Calculated properties

formula; space group; method; volume [Å³/atom]; experiment
PdAuCd2; No. 225; GGA-PBEsol; 17.3; -
Ba2Sr4N3H3; No. 12; r²SCAN+rVV10; 20.7; -
Ru2Al2Si; No. 164; r²SCAN; 14.8; -
Rh2CoIn; Fm-3m; r²SCAN; 14.7; -
Na3Ra5Pt; No. 107; r²SCAN; 54.8; -
KAgI2; No. 140; GGA-PBEsol; 33.0; -
PbO; P21/c; r²SCAN+rVV10; 19.4; PbO (P4/nmm): volume 19.64 Å³/atom (2 K, diffraction)
Th2CO2; P-3m1; r²SCAN; 16.7; -
MgAl4O7; No. 148; r²SCAN+rVV10; 13.2; -
RhPt3Al3Ge; R3; GGA-PBE; 14.8; -
YGeTe4; No. 63; r²SCAN+D4; 32.1; -
V2In7C; No. 166; r²SCAN; 20.8; -
Hg2MoO4·H2O; No. 15; r²SCAN+rVV10; 14.8; -
Hg2Zn2(SO4)3; C2/c; r²SCAN+rVV10; 13.1; -
CaRh2O4; No. 59; r²SCAN; 12.4; CaRh2O4 (Pnma): volume 10.48 Å³/atom (diffraction)
Ca6La6O3(BO3)8; No. 8; r²SCAN; 12.4; -
AuAlGeSe4; No. 7; r²SCAN; 26.0; -
Zn3AlSbTe3; No. 160; r²SCAN+rVV10; 28.5; -
LiBF4; No. 82; r²SCAN+rVV10; 13.2; LiBF4 (P3121): volume 12.67 Å³/atom (200 K, diffraction)
austenitic Ni2MnGa; -; r²SCAN; 12.0; -
Na3CrO3F3; R3; r²SCAN+rVV10; 12.1; -
Ir4CdB3; No. 47; r²SCAN; 12.1; -
inverse perovskite Ba3SiO; -; HSE06; 30.8; -
BaAu2Sb2; No. 139; r²SCAN; 27.0; -
Ca3Au3SnAs2; P-62m; r²SCAN; 21.9; -
BiTaO4; No. 15; r²SCAN+rVV10; 13.7; BiTaO4 (Pnna): volume 13.72 Å³/atom (diffraction)
Hf2GeSiTe2; No. 115; r²SCAN+rVV10; 22.5; -
RbI3; No. 63; rev-vdW-DF2; 46.3; -
TlSr2BiS4; No. 65; r²SCAN+rVV10; 26.9; -
Li2MnF6; P321; r²SCAN+U; 10.2; Li2MnF6 (P-3m1): volume 10.44 Å³/atom (diffraction)
Li4(O2)F3; No. 166; r²SCAN; 8.3; -
Lu2CI2; R-3m; r²SCAN+D4; 25.6; -